{"formula": "yttrium cyanamide", "sg": "R-3c", "xc": "r²SCAN", "density [g/cm³]": 2.77, "energy above competing phases [meV/atom]": 7, "cohesive energy [eV/atom]": 6.37}
{"formula": "Fe3AlSi5", "sg": "Cmm2", "xc": "r²SCAN", "density [g/cm³]": 4.91, "energy above competing phases [meV/atom]": 49, "cohesive energy [eV/atom]": 4.78, "states at Fermi level [per eV per atom]": 0.23}
{"formula": "CdSb2O4", "sg": "P42/mbc", "case": "carriers: electrons", "xc": "HSE06 with spin-orbit coupling where it matters, over all directions", "mean electron mass [m_e]": 0.86}
{"formula": "AlSi2B4O5N4(OH)", "sg": "P1", "xc": "G0W0 from r²SCAN, before the exciton", "calculated band gap by G0W0, before the exciton [eV]": 6.22}
{"formula": "InNaSe2", "sg": "R-3m", "xc": "DD-r²SCANH with spin-orbit coupling", "calculated band gap [eV]": 2.2}
{"formula": "Al5LiS8", "sg": "F-43m", "case": "spin-restricted", "xc": "r²SCAN+rVV10", "volume [Å³/atom]": 18}
{"formula": "Si2SeS3", "sg": "C2", "xc": "r²SCAN", "net moment [μB/atom]": 0.0}
{"formula": "Ru3Ba2O10", "sg": "C2/m", "case": "neutral O vacancy (V_O), O-rich conditions", "xc": "r²SCAN", "defect formation energy [eV]": 1.1}
{"formula": "Ho2ZrRu2Si3", "sg": "Cmcm", "xc": "r²SCAN", "volume [Å³/atom]": 18}
{"formula": "Al3InSb4", "sg": "Pmn21", "xc": "r²SCAN", "volume [Å³/atom]": 31}
{"formula": "ZrGa3", "sg": "I4/mmm", "case": "(213) surface", "xc": "r²SCAN", "surface energy [J/m2]": 1.4}
{"formula": "CdMg3Se4(3 1 0)", "sg": "P-43m", "xc": "r²SCAN+rVV10", "remark": "perhaps lowered by a distortion", "surface energy [J/m2]": 0.8}
{"formula": "RbGdSiC4N8", "sg": "I-4", "xc": "r²SCAN+rVV10", "energy of formation [eV/atom]": -0.6}
{"formula": "Pt2TiLi(1 1 0)", "sg": "Fm-3m", "xc": "PBEsol", "surface energy [J/m2]": 1.5}
{"formula": "diantimony trioxide", "sg": "Pnma", "xc": "r²SCAN", "volume [Å³/atom]": 18, "experiment": "Sb2O3 (Fd-3m): volume = 17.34 Å³/atom (diffraction)"}
{"formula": "LaBa4AsS4", "sg": "I4/m", "xc": "HSE06+D3", "calculated least direct gap [eV]": 1.41, "calculated band gap with spin-orbit coupling [eV]": 1.39, "density [g/cm³]": 4.82, "energy above competing phases [meV/atom]": 62}
{"formula": "Al2GaN3", "sg": "Cmc21", "case": "H at an interstitial site (H_i)", "xc": "r²SCAN", "binding energy of one added H atom [eV]": -2.88, "volume that one added H atom takes up [Å³]": 8.4, "change of the cell's net moment with one H atom added [μB]": 1}
{"formula": "Ni6B5", "sg": "C2/c", "xc": "r²SCAN", "energy of formation [eV/atom]": -0.3}
{"formula": "Ni6MoSi", "sg": "Fm-3m", "xc": "r²SCAN", "net moment [μB/atom]": 0.2}
{"formula": "ZnHgAs4", "sg": "P21/c", "xc": "HSE06", "energy of formation [eV/atom]": -0.1}
{"formula": "YLuGe2", "sg": "Amm2", "xc": "r²SCAN", "shear modulus [GPa]": 60, "Young's modulus [GPa]": 146}
{"formula": "Nd28C2O41", "sg": "P-3", "xc": "r²SCAN", "density [g/cm³]": 7.09, "energy above competing phases [meV/atom]": 39}
{"formula": "IrRh5Se8(1 0 0)", "sg": "P2/m", "xc": "PET-MAD", "adsorption energy of whole H2 by a learned potential, which relaxed the structures [eV]": -0.08}
{"formula": "RbAlTe2", "sg": "I-42d", "case": "(101) surface", "xc": "r²SCAN+rVV10", "surface energy [J/m2]": 0.4}
{"formula": "HfAlBO5", "sg": "C2/c", "xc": "r²SCAN", "calculated band gap [eV]": 4.6}
{"formula": "scandium orthovanadate", "sg": "C2/m", "xc": "r²SCAN+rVV10", "net moment [μB/atom]": 0.0}
{"formula": "La3BiSe3", "sg": "P213", "xc": "r²SCAN", "calculated band gap [eV]": 1.1}
{"formula": "GaSi3C3N", "sg": "Pm", "xc": "r²SCAN", "density [g/cm³]": 4.03, "energy above competing phases [meV/atom]": 48, "cohesive energy [eV/atom]": 5.96}
{"formula": "potassium beryllium fluoroborate", "sg": "R32", "xc": "r²SCAN", "calculated band gap [eV]": 7.0, "experiment": "optical gap = 8.43 eV (UV absorption edge)"}
{"formula": "ScLu3O6", "sg": "C2/m", "xc": "r²SCAN", "energy of formation [eV/atom]": -3.6}
{"formula": "yttrium oxytelluride", "sg": "I4/mmm", "xc": "HSE06", "calculated least direct gap [eV]": 3.04, "calculated band gap with spin-orbit coupling [eV]": 1.62, "density [g/cm³]": 5.87, "energy above competing phases [meV/atom]": -102}
{"formula": "InMg2LiO4", "sg": "I4/mmm", "xc": "G0W0 from r²SCAN", "calculated excess of the least direct gap over the band gap by G0W0, before the exciton [eV]": 0.78}